AlB2Mn2 MAB phase
functional: DFT (PBEsol)
atomic volume: 8.8 A^3/atom
expt.: volume 9.35 Å³/atom (diffraction)

monoclinic Ni3P4PdTi2Zr (Pm, #6), under biaxial strain of +3% in the (001) plane
functional: DFT (PBEsol)
atomic volume: 14.4 A^3/atom

monoclinic C2H3N (P2_1/c, #14), pressurized to 1.5 GPa
functional: r2SCAN+D3(BJ)
atomic volume: 8.8 A^3/atom
expt.: C2H3N (P21/c) at ambient pressure: volume 9.72 Å³/atom (293 K, diffraction)

CrCo4Ga3 (Pmmm)
functional: MACE-MPA-0 (machine-learned potential)
atomic volume: 12.0 A^3/atom

monoclinic S4Sc4Si (Cc, #9)
functional: DFT (PBEsol)
atomic volume: 18.8 A^3/atom

orthorhombic As4Pt4Y3 (Immm, #71)
functional: r2SCAN meta-GGA
atomic volume: 19.7 A^3/atom

orthorhombic Ag2GaSbSe4 (Cmme, #67)
functional: DFT (PBEsol)
atomic volume: 21.3 A^3/atom

tetragonal BrCN (I4mm, #107), pressurized to 4 GPa
functional: r2SCAN+D3(BJ)
atomic volume: 19.8 A^3/atom

cubic LiPtSn (F-43m, #216)
functional: r2SCAN+rVV10
atomic volume: 19.2 A^3/atom

orthorhombic ordered Ge0.5Sn0.25Si0.25O2 (Pmmm, #47), under uniaxial strain of +1% in the [001] direction
functional: DFT (PBEsol)
atomic volume: 9.8 A^3/atom

demicheleite-(Br) (BiBrS) (Pnma, #62)
functional: rev-vdW-DF2
atomic volume: 27.6 A^3/atom
expt.: volume 26.00 Å³/atom (diffraction)

tetragonal NbS4Y (I4_1/a, #88)
functional: r2SCAN meta-GGA
atomic volume: 22.9 A^3/atom

trigonal AlBNSb (P3m1, #156)
functional: r2SCAN meta-GGA
atomic volume: 15.0 A^3/atom

Sc3Rh2Pt (P4/mmm), -2% biaxial strain in the (001) plane
functional: r2SCAN+SOC
remark: doubtful: the k-mesh, or the interpolation on it, may be too coarse
atomic volume: 16.6 A^3/atom

A15 Nb3Al (Pm-3n), -0.5% uniaxial strain along [001]
functional: r2SCAN+SOC
atomic volume: 17.4 A^3/atom

monoclinic Ge5Se7 (C2/m, #12)
functional: DFT (PBEsol)
atomic volume: 22.1 A^3/atom

tetragonal KNi2S2 (I4/mmm, #139)
functional: r2SCAN+rVV10
atomic volume: 17.4 A^3/atom
expt.: volume 18.44 Å³/atom (diffraction)

monoclinic HfSe4Ta (C2/m, #12)
functional: rev-vdW-DF2
atomic volume: 23.1 A^3/atom

rhombohedral InNTi2 (R3m, #160), under biaxial strain of -1.5% in the (11-20) plane
functional: DFT (PBEsol)
atomic volume: 13.8 A^3/atom

orthorhombic Al2IrRh3W2 (Cmcm, #63)
functional: PET-OMAD-S (machine-learned potential)
atomic volume: 13.9 A^3/atom

tetragonal CuMoRu (I4mm, #107)
functional: AM05
atomic volume: 13.4 A^3/atom

CoIr2Zn (P4mm)
functional: DFT-LDA
remark: doubtful
atomic volume: 12.6 A^3/atom

Pb4STe3 (P4/mmm), +2% uniaxial strain along [001]
functional: DFT (PBEsol)
atomic volume: 32.3 A^3/atom

orthorhombic GeSiTi (Fdd2, #43), under uniaxial strain of +2% in the [100] direction
functional: DFT-LDA
atomic volume: 14.5 A^3/atom

Ta3PdPt2 (P4/mmm)
functional: r2SCAN meta-GGA
atomic volume: 16.1 A^3/atom

trigonal Al3As2P (P-3m1, #164)
functional: PBEsol+D3
atomic volume: 17.1 A^3/atom

In5AlP3Sb3 (P3m1)
functional: SCAN+rVV10
atomic volume: 28.7 A^3/atom

monoclinic AuS (C2/m, #12)
functional: DFT-LDA
remark: doubtful: it relaxed to a cell whose proportions differ from the given one's by over 8%
atomic volume: 19.0 A^3/atom

triclinic C28H12F4N4O2S2 (P-1, #2), pressurized to 1 GPa
functional: r2SCAN+D3(BJ)-ATM
atomic volume: 10.4 A^3/atom
expt.: C28H12F4N4O2S2 (P-1) at ambient pressure: volume 11.58 Å³/atom (298 K, diffraction)

triclinic C26H12Se8 (P-1, #2)
functional: rVV10
atomic volume: 13.6 A^3/atom

cubic GeO8Zn6 (Fm-3m, #225), pressurized to 6 GPa
functional: r2SCAN meta-GGA
atomic volume: 12.9 A^3/atom

monoclinic CoCrRhSe4 (Cm, #8), parallel spins
functional: AM05
atomic volume: 16.5 A^3/atom